Calculated properties

At the PBEsol level, Na2Ta4O11 in R-3c shows a formation energy of -2.80 eV/atom.
At the r2SCAN+D3 level, diamond (C) shows a highest phonon at Γ with LO-TO splitting of 1332 cm⁻¹. In the lab, it shows a zone-centre LO phonon of 1330 cm⁻¹ (diamond).
At the RPBE level, InTi2C MAX phase shows an elastic constant C33 of 227 GPa, an elastic constant C44 of 79.7 GPa and an elastic constant C66 of 104 GPa.
At the revTPSS level, infinite-layer NiLaO2 (remark: in its own antiferromagnetic order) shows a net magnetic moment of 0.00 μB/atom.
At the optB86b-vdW level, VNaSi2O6 in No. 15 shows a net magnetic moment of 0.20 μB/atom.
According to r2SCAN0, γ-Sn3N4 has a volume of 12.8 Å³/atom.
According to r2SCAN, ZrLa2S5 in No. 62 has a volume of 22.2 Å³/atom. In the lab, ZrLa2S5 (Pnma) shows a volume of 21.71 Å³/atom (100 K, diffraction).
According to HSE06, cubic perovskite NiKF3 has a volume of 13.1 Å³/atom.
According to PBE+D3, akermanite MgCa2Si2O7 has an isotropic shear modulus of 37.5 GPa, an isotropic Young's modulus of 99.0 GPa, an isotropic Poisson's ratio of 0.320, an elastic constant C11 of 149 GPa, an elastic constant C12 of 84.4 GPa and an elastic constant C13 of 51.4 GPa. In the lab, it shows a C11 of 175 GPa (295 K, piezoelectric resonance) and a C13 of 66 GPa (295 K, piezoelectric resonance).
At the MS2 level, hexagonal GaInO3 in No. 194 shows a formation energy of -1.75 eV/atom.
At the r2SCANh level, CuSr2O2Br2 in No. 139 shows a volume of 20.2 Å³/atom. In the lab, it shows a volume of 19.50 Å³/atom (diffraction).
At the PBE level, W2BiErO9 in No. 62 shows a volume of 14.0 Å³/atom. In experiments on it, the volume is 13.79 Å³/atom (293 K, diffraction).